Q: What does GGA-PBEsol give for Ag2PtI3Br (Amm2) (lattice parameters set to K2PtI3Br values) (remark: without LO-TO splitting)?
A: The top zone-centre optical mode is 237 cm⁻¹.

Task: estimate the SevenNet-l3i5 (machine-learned potential) result for Ba3HfMn2O9 (P3m1) (remark: without LO-TO splitting).
Answer: top zone-centre optical mode 687 cm⁻¹

Q: What does GGA-PBEsol give for Ru2Al3 (I4/mmm) (uniaxial strain ε = -0.75% along [100])?
A: The strain-induced change in total energy is 0.671 meV per atom and the uniaxial stress (+ tensile, − compressive) is -2.132 GPa.

As measured, PuRh3 (Pm-3m) has a volume of 16.51 Å³/atom (diffraction).
Q: What does GGA-PBEsol give for PuRh3 (Pm-3m)?
A: The V/N is 15.2 Å³ per atom.

Q: What does GGA-PBEsol give for α-manganese sulphate (ε_biax = -2.4% in the (001) plane)?
A: The frequency of the lowest Γ-point optical mode (negative values denote imaginary frequencies) is 55.22 cm⁻¹.

Q: What does PBEsol+U give for a sheet of CeNI?
A: The calculated bandgap energy is 1.28 eV.

Task: estimate the HSE result for MgAu2Al (Fm-3m) (remark: doubtful).
Answer: average Fermi velocity 16.14 10⁵ m/s

Q: What does r2SCAN+rVV10 give for V2MoSe4Te2 (P3m1)?
A: The density is 6.179 g cm⁻³, the mean nearest-neighbour distance is 2.576 Å, the lattice parameter a is 3.407 Å, the length of lattice vector c is 20.55 Å and the avg. NN distance at the V site (6 neighbors) is 2.513 Å.

Task: estimate the PBEsol+SOC result for Ga4NP2As (P3m1).
Answer: DOS near E_F (about ±0.2 eV) 0.055 states/eV per atom

Q: What does LDA give for HfVSe3Te (Pm) (ferromagnetic)?
A: The DOS near E_F (about ±0.4 eV) is 0.586 states/eV per atom, the spin polarization near E_F is 50.65 % and the max. atomic spin moment m_s is 1.176 μ_B.

Task: estimate the GGA-PBEsol result for ScGaN2 (R-3m).
Answer: formation energy -1.10 eV/atom

Q: What does MS-B86bl give for Sc4AuHgC2 (P-6m2)?
A: The V/N is 17.6 Å³ per atom.

Task: estimate the r²SCAN result for NbRu3 (P6_3/mmc).
Answer: B_0 285 GPa

Task: estimate the HSE result for Cd5OTe4 (I-4m2) (uniaxial strain ε = -1.2% along [001]).
Answer: calculated lowest direct bandgap 1.302 eV

Task: estimate the r2SCAN+D3(BJ) result for C4Se6 (P2_1/c) (remark: doubtful: it relaxed to a cell whose proportions differ from the given one's by over 8%).
Answer: calculated bandgap energy 1.37 eV

Experiment gives Sr2ScRuO6 (P21/c) an ordered moment of 1.97 μB (for Ru, 3 K, neutron powder diffraction).
Q: What does AM05 give for Sr2ScRuO6 (C2/m)?
A: The DOS near E_F (about ±0.2 eV) is 0.322 states/eV per atom, the spin polarization near E_F is 32.85 % and the max. atomic spin moment m_s is 1.671 μ_B.

Q: What does GGA-PBEsol give for Mn5Fe2Co3 (P4/mmm)?
A: The formation energy is 0.05 eV/atom.

Q: What does mBEEF give for Zr5Ru4In (P4/mmm) (uniaxial strain ε = -2.4% along [100])?
A: The V/N is 17.9 Å³ per atom.

Task: estimate the GGA-PBEsol result for Ga3AlSbAs3 (P3m1) (remark: without LO-TO splitting).
Answer: top zone-centre optical mode 352 cm⁻¹

Task: estimate the GW (G₀W₀@PBE) result for Cd3Zn3SSe5 (P3m1).
Answer: calculated lowest direct bandgap 1.577 eV

Task: estimate the AM05 result for Zr3TaIn2C2 (P3m1).
Answer: DOS near E_F (about ±0.2 eV) 0.355 states/eV per atom

Task: estimate the GGA-PBEsol result for CaLaAuGa (P4_2/mmc).
Answer: V/N 24.6 Å³ per atom

In experiments on Bi2O3 (P-421c), the band gap is 2.58 eV (β, indirect).
Q: What does PBEsol+D3 give for beta-bismuth trioxide?
A: The calculated bandgap energy is 1.59 eV.

Q: What does r2SCAN-L give for Sc6Pd2Ga3Sn (I4mm) (remark: doubtful: it includes the strain energy of another functional's geometry)?
A: The formation energy is -0.65 eV/atom.